DFT results

## ReTe2 (P-6m2), on the lattice of WTe2
PBEsol results
remark: doubtful
maximum spin magnetic moment on a single atom: 0.391 Bohr magnetons

## C10H24N2NiO6 (C2), at 1 GPa
TASK results
maximum spin magnetic moment on a single atom: 1.688 Bohr magnetons

## VBAsO (P4/nmm, #129)
HSE06 results
maximum spin magnetic moment on a single atom: 2.329 Bohr magnetons

## NiVO4 (C2/m, #12), -1.5% uniaxial strain along [010]
HSE06 results
maximum spin magnetic moment on a single atom: 0.921 Bohr magnetons

## Ti4S3SeTe4 (P3m1, #156), on the lattice of Mo4S3SeTe4
HSE06 results
maximum spin magnetic moment on a single atom: 0.925 Bohr magnetons

## VZrS2Se2 (P-3m1, #164)
LDA results
maximum spin magnetic moment on a single atom: 0.873 Bohr magnetons

## Na2AlNiO4 (P2/m, #10), at 2 GPa
MGGAC results
remark: not the ground state
maximum spin magnetic moment on a single atom: 0.938 Bohr magnetons

## KRhF6 (R-3, #148), +2% biaxial strain in the (10-10) plane, other dimensions held
HSE06 results
maximum spin magnetic moment on a single atom: 1.361 Bohr magnetons

## MgHgMn2Te4 (R3m, #160)
HSE12s results
remark: not the ground state
maximum spin magnetic moment on a single atom: 4.767 Bohr magnetons

## murdochite-type Mg6MnO8
LDA results
maximum spin magnetic moment on a single atom: 2.700 Bohr magnetons

## Sr3CuTiO6 (C2/c, #15)
HSE06 results
maximum spin magnetic moment on a single atom: 0.659 Bohr magnetons

## manganese hexafluorotitanate (MnTiF6) (Fm-3m, #225), -0.5% biaxial strain in the (111) plane
r2SCAN results
maximum spin magnetic moment on a single atom: 4.487 Bohr magnetons

## Ca2ScRuO6 (C2/m, #12)
r2SCAN results
maximum spin magnetic moment on a single atom: 2.060 Bohr magnetons

## LuVPO (Pmma, #51), +1% biaxial strain in the (100) plane
PBEsol results
maximum spin magnetic moment on a single atom: 1.651 Bohr magnetons
E(ε) − E(0): 2.413 meV atom⁻¹
mean in-plane stress (negative in compression): 2.312 GPa

## gaspéite (nickel carbonate), -1% uniaxial strain along [1-100]
SCAN results
remark: not the ground state
maximum spin magnetic moment on a single atom: 1.715 Bohr magnetons
lab value: NiCO3 (R-3c): ordered moment = 1.9 μB (for Ni, at 4.5 K, by neutron diffraction, on a powder)

## Ag2Cr3TaS8 (R-3m, #166), spins parallel
r2SCAN results
maximum spin magnetic moment on a single atom: 2.853 Bohr magnetons

## CdCoAl4O8 (F-43m)
HSE06 results
maximum spin magnetic moment on a single atom: 2.627 Bohr magnetons

## BaInVF6 (P3m1, #156), spins 120° spiral
LDA results
maximum spin magnetic moment on a single atom: 1.798 Bohr magnetons
E − E(FM start): 6.631 meV per V atom

## AgFeTi3O8 (Cm)
r2SCAN results
maximum spin magnetic moment on a single atom: 4.050 Bohr magnetons

## MnZnCr3AlSe8 (R3m, #160)
PBEsol results
maximum spin magnetic moment on a single atom: 4.076 Bohr magnetons

## NaCrSe2 (P-3m1, #164), at 3 GPa
DSH results
maximum spin magnetic moment on a single atom: 3.149 Bohr magnetons
lab value: NaCrSe2 (R-3m) at ambient pressure: ordered moment = 2.36 μB (for Cr, powder neutron diffraction)

## MoSbF6 (P3, #143)
PBEsol results
remark: not the ground state
maximum spin magnetic moment on a single atom: 2.553 Bohr magnetons
energy difference ΔE with respect to the R-3 ordered configuration: 1.404 meV atom⁻¹

## vanadium monotelluride (VTe) (Cmcm, #63)
HSE06 results
maximum spin magnetic moment on a single atom: 2.437 Bohr magnetons

## Ba2UMnS6 (Fm-3m, #225), +1.5% uniaxial strain along [110], other dimensions held
r²SCAN+SOC results
maximum spin magnetic moment on a single atom: 4.031 Bohr magnetons
maximum absolute local orbital moment: 0.417 Bohr magnetons

## Rb2NaFeBr6 (Immm, #71), spins parallel
optPBE-vdW results
maximum spin magnetic moment on a single atom: 3.754 Bohr magnetons

## ScCo2NbO6 (R3)
r2SCAN results
maximum spin magnetic moment on a single atom: 2.670 Bohr magnetons

## SrFeBi2O6 (R3, #146), spins 120° spiral
PBEsol results
maximum spin magnetic moment on a single atom: 3.722 Bohr magnetons
ΔE vs. the FM-start solution: 5.565 meV per Fe atom

## Mg2Y2MnS6 (C2/m, #12), on the lattice of Mg2Sc2MnS6
TASK results
maximum spin magnetic moment on a single atom: 4.517 Bohr magnetons

## SrMnSn (P4/nmm, #129), at 1.5 GPa
HSE06 results
maximum spin magnetic moment on a single atom: 4.307 Bohr magnetons

## CsCrSO6 (P312, #149), on the lattice of CsMoSO6
PBEsol results
maximum spin magnetic moment on a single atom: 1.064 Bohr magnetons

## GdCuF6 (R-3m, #166)
HSE06 results
maximum spin magnetic moment on a single atom: 6.851 Bohr magnetons

## TiCrSb (Pnma, #62)
HSE06 results
remark: doubtful
maximum spin magnetic moment on a single atom: 3.440 Bohr magnetons